Calculated properties

crystal; space group; system; functional; remark; calculated direct band gap [eV]; measured
epsilon-indium(II) selenide; -; shear strain of +2.25% between the [11̄00] and [0001] directions; DD-RSH-CAM; -; 1.500; unstrained InSe (P-6m2): band gap = 1.31 eV (4 K, near-band-edge photoluminescence peak)
zinc monoxide (ZnO); -; (101̄0) biaxial strain, ε∥ = -3%, ε⊥ = 0; DFT (PBEsol); -; 0.770; unstrained ZnO (P63mc): band gap = 3.2 eV (300 K)
monoclinic Cs₃RbAu₂P₂; Pm, monoclinic; (001) biaxial strain, ε∥ = +3%, ε⊥ = 0; DFT (PBEsol); -; 0.779; -
monoclinic SnWMoS₆; Cm, monoclinic; uniaxial strain ∥ [010]: +2%, transverse dimensions constant; HSE06+D3(BJ); -; 0.995; -
cadmoselite (cadmium(II) selenide); -; (101̄0) plane strained biaxially by +2%; vdW-DF; -; 0.397; unstrained CdSe (hexagonal, P63mc): band gap = 1.8 eV
trigonal germanium(II) sulfide (GeS); P3m1, trigonal; -; hybrid DFT (HSE06); -; 2.465; GeS (Pnma): smallest direct gap = 1.6 eV (single crystal, room-temperature absorption)
rhombohedral ScAgSeTe; R3̄m, rhombohedral; at a pressure of 0.5 GPa; hybrid DFT (HSE06); -; 2.120; -
2H-elemental silicon; -; (101̄0) biaxial strain, ε∥ = +3%, ε⊥ = 0; B3LYP; -; 2.142; unstrained Si (Fd-3m): smallest direct gap = 3.37 eV (0 K, at Gamma point)
AgCuGa2O4; P-6m2; -; DFT-LDA; -; 1.302; -
monoclinic barium tellurite (BaTeO₃); P2₁/m, monoclinic; -; DFT (PBEsol); -; 2.586; smallest direct gap = 3.8 eV (powder, diffuse reflectance)
rhombohedral MgIn₂SnO₆; R3, rhombohedral; uniaxial strain ∥ [11̄00]: +1%, transverse dimensions constant; AM05; -; 1.798; -
rhombohedral Sc₂GaAl₂N₅; R3̄m, rhombohedral; constrained to the Sc₂InAl₂N₅ lattice; MS2; -; 1.864; -
tetragonal V₂RuNiSn₂; I4̄2d, tetragonal; -; DFT (r2SCAN); -; 0.443; -
tetragonal Ba₃Lu₂O₆; I4/mmm, tetragonal; constrained to the Ba₃In₂O₆ lattice; vdW-DF-C09; -; 2.322; -
Rb2Ag2SeTe; P-6m2; -; DFT (PBEsol); doubtful: the gap is so narrow that the bands may be crossed or inverted; 0.026; -
rhombohedral Ge₅Si₃; R3m, rhombohedral; -; HSEsol; -; 1.354; -